Within DFT-HSE06, AgAuGeO2 (C2/c, #15) is found to have a calculated bandgap energy of 1.7 eV. AgCuZrS3 (Cmcm, #63) was studied in DFT-HSE06, where its calculated bandgap energy equals 1.4 eV. Zr6CdIn (Pm-3, #200) (1 + 1 superlattice) was studied in DFT-HSE06, where its calculated bandgap energy equals 0.0 eV. MnCu4ZnAl2 (P4/mmm, #123) was studied in PBEsol+DMFT, where its calculated bandgap energy equals 0.0 eV. HfNbSi2C4 (Pm, #6) (2 + 2 superlattice) was studied in DFT-HSE06, where its calculated bandgap energy equals 0.0 eV. delafossite AgAlO2 (R-3m, #166) was studied in DFT-r2SCAN, where its calculated bandgap energy equals 1.9 eV. In the lab, AgAlO2 (R-3m) shows a band gap of 3.2 eV (3-layer polytype, powder, diffuse reflectance). Within DFT (LDA), Nb2NiRu (Pmma, #51) (2 + 2 superlattice) is found to have a calculated bandgap energy of 0.0 eV. Within DFT-r2SCAN, ordered Mo0.5W0.5Al5 (P321, #150) (2 + 2 superlattice) is found to have a calculated bandgap energy of 0.0 eV. Within DFT-r2SCAN, HfZrTiRuN4 (Pm, #6) (2 + 2 superlattice) is found to have a calculated bandgap energy of 0.0 eV. Within mBJ, cubic BaSnO3 is found to have a calculated bandgap energy of 2.6 eV. When BaSnO3 (Pm-3m) is measured, the band gap is 2.99 eV (cubic perovskite, single crystal, 297 K, indirect, optical transmission). PtSiGe (P4/nmm, #129) (1 + 1 superlattice) was studied in DFT (LDA), where its calculated bandgap energy equals 0.0 eV. Within DFT-HSE06, MoNi3Cu2Pd2 (Pm, #6) (2 + 2 superlattice) is found to have a calculated bandgap energy of 0.0 eV. Within DFT-HSE06, CrMoB (P4/mbm, #127) (1 + 1 superlattice) is found to have a calculated bandgap energy of 0.0 eV. Within DFT-HSE06, CrMnAsP (Pm, #6) (1 + 1 superlattice) (remark: doubtful: it relaxed to a cell whose proportions differ from the given one's by over 8%) is found to have a calculated bandgap energy of 0.0 eV. Within vdW-DF-cx, NbCrN (P4/nmm, #129) is found to have a calculated bandgap energy of 0.0 eV. Within HSE06+D3, a 2D slab of PbZnSeTe (two layers, turned 180°, Se over Zn) is found to have a calculated bandgap energy of 1.5 eV. RuCoCuAl (P4mm, #99) was studied in DFT (LDA), where its calculated bandgap energy equals 0.0 eV. Within DFT-HSE06, NaLiPbGeBr3Cl3 (R3, #146) (2 + 2 superlattice) is found to have a calculated bandgap energy of 4.2 eV. Within DD-r2SCANH, TiGeO4 (P21, #4) (4 + 4 superlattice) is found to have a calculated bandgap energy of 7.3 eV. W2Ag2CuAl3 (P4mm, #99) was studied in DFT (LDA), where its calculated bandgap energy equals 0.0 eV. Within DFT-r2SCAN, Hf2Zr2RuRh3 (Amm2, #38) (1 + 1 superlattice) is found to have a calculated bandgap energy of 0.0 eV. Ba2CuAgSb2 (P-6m2, #187) (1 + 1 superlattice) was studied in DFT-HSE06, where its calculated bandgap energy equals 0.5 eV. Within HSEsol, InBiTeSe (R3m, #160) (1 + 1 superlattice) is found to have a calculated bandgap energy of 0.2 eV. NaCaCl3 (R3c, #161) was studied in MN12-SX, where its calculated bandgap energy equals 6.3 eV.